Computed values

Cs2RbNbOF5 (space group I4mm, no. 107) | PET-OMat-S (machine-learned potential) | volume: 22.1 Å^3/atom
ZrSO (space group Pnma, no. 62) | rVV10 | bulk elastic modulus: 104 GPa
Mo3Nb7 (space group C2/m) | HISS | calculated bandgap: 0.00 eV
Th3P4-type U3Sb4 | GGA-PBEsol | magnetization M: 0.85 μ_B/atom; vs observed: saturation moment per atom 0.686 μB (Th3P4 type)
KBaP (space group F-43m, no. 216), (110)-plane biaxial strain: +1.2% | r²SCAN | volume: 37.6 Å^3/atom
CS2 (space group Pnma, no. 62), under 1 GPa pressure | rVV10 | lowest ω_opt(Γ) (< 0 if imaginary): 31.01 cm-1
VClBr3 (space group Pmn21, no. 31), under 1 GPa pressure | LDA | magnetization M: 0.20 μ_B/atom
D019 V3Sn (space group P63/mmc) | WC | electronic DOS in a window of about ±0.2 eV centered on the Fermi energy: 1.371 states/eV per atom
MoW2C (space group Cmcm, no. 63) | GGA-PBEsol | volume: 12.8 Å^3/atom
Cu3SbSe4 (space group Pmm2, no. 25) | BLYP (remark: doubtful: it includes the strain energy of another functional's geometry) | total-energy difference E − E(ordered I-42m): 42.98 meV/atom
CuNiSbS3 (space group P212121), +1% biaxial strain in the (001) plane, other dimensions held | SevenNet-l3i5+D3(BJ) (machine-learned potential) (remark: doubtful: it relaxed to a cell whose proportions differ from the given one's by over 8%) | elastic strain energy: 1.482 meV/atom | mean biaxial stress (tension positive): 1.317 GPa
MoPd4Ag (space group Pmmm, no. 47), (010)-plane biaxial strain: +2.4% | r²SCAN | distance from Mo to its farthest first-shell neighbor: 2.831 angstrom | strain perpendicular to the (010) plane: -2.857 %
B20 RuGe (space group P213), -0.75% uniaxial strain along [001] | r²SCAN | onset energy of strong light absorption (abs. coeff. 10/μm): 0.786 eV | reflectance (589 nm): 53.99 % | refractive index n (λ = 589 nm): 5.109 | extinction coefficient k at 589 nm: 2.665 | refractive index n (λ = 193 nm): 2.583 | extinction coefficient k at 193 nm: 2.633
C10H8N2S2 (space group P21/c), at 4 GPa | GW (G0W0 from r²SCAN) | calculated bandgap: 4.07 eV
Cs2RbIrO6 (space group Fm-3m, no. 225) | LDA | m_e*: 0.91 m0
La2PdAs2 (space group P63/mmc), +3% biaxial strain in the (0001) plane | r²SCAN+rVV10 | calculated bandgap: 0.00 eV
C52H32N6 (space group P-1, no. 2), under 1 GPa pressure | HSE06+D3(BJ) (remark: doubtful: the cell isn't fully relaxed) | volume: 9.5 Å^3/atom; vs observed: C52H32N6 (P-1) at ambient pressure: volume 10.63 Å³/atom (295 K, diffraction)
Bi3S4 (space group R-3m, no. 166) | LDA | ΔE_f: -0.32 eV atom⁻¹
MnIrO4 (space group Pmc21) | MS-B86bl (remark: doubtful: differences from other cells or methods may come from unequal k-meshes, smearings or other settings) | spin polarisation near the Fermi level: 43.59 %
TaCo2Ni (space group I-4m2, no. 119), +4.5% [100]/[001] shear strain | rev-vdW-DF2 | calculated bandgap: 0.00 eV
Ti4AlGeC2 (space group P-6m2) | GGA-PBEsol | volume: 13.3 Å^3/atom
Pt5GeP (space group P4/mmm, no. 123) | r²SCAN | ΔE_f: -0.30 eV atom⁻¹
MnRu5Al4 (space group P4/mmm, no. 123) | OFR2 | electronic DOS in a window of about ±0.2 eV centered on the Fermi energy: 0.681 states/eV per atom | spin polarisation near the Fermi level: 14.52 % | largest single-site spin moment (m_max): 2.623 μ_B
TaPd2Ni (space group I4/mmm) | r²SCAN | bulk elastic modulus: 235 GPa
Mg3La4Ag (space group P4/mmm, no. 123) | r²SCAN | electronic DOS in a window of about ±0.2 eV centered on the Fermi energy: 0.937 states/eV per atom
BaHfAsPO8 (space group Cm, no. 8), (100)-plane biaxial strain: +0.8% | r²SCAN (remark: doubtful) | harmonic average of the effective mass of holes over crystal directions: 3.821 m0
CdZnGeSe4 (space group I-4, no. 82), -4.5% biaxial strain in (001), no Poisson relaxation | GGA-PBEsol (remark: doubtful) | harmonic average of the effective mass of holes over crystal directions: 0.221 m0
CuMoFe2Pt4 (space group P4/mmm, no. 123), (001)-plane biaxial strain: -0.75% | PBEsol+DMFT | maximum dynamically screened moment of a d shell in the paramagnetic state: 2.555 μ_B | largest instantaneous d-shell magnetic moment: 2.791 μ_B
C10H4F2O2S (space group Pnma) | HSE06+D3 | bulk elastic modulus: 12 GPa
RuCuZn2 (space group R-3m, no. 166) | RPA@r²SCAN | ΔE_f: -0.02 eV atom⁻¹
BaAgAl6 (space group P4/mmm, no. 123) | PBEsol+D3 | calculated bandgap: 0.00 eV
BaSr2AlO4F (space group I4/mcm), -2.4% biaxial strain in the (110) plane | HSE | unit-cell parameter a: 6.881 angstrom | c-axis length: 10.93 angstrom | calculated density: 5.429 g/cm3 | ⟨d_NN⟩: 2.112 angstrom | shortest F nearest-neighbour distance: 2.517 angstrom | distance from F to its farthest first-shell neighbor: 3.124 angstrom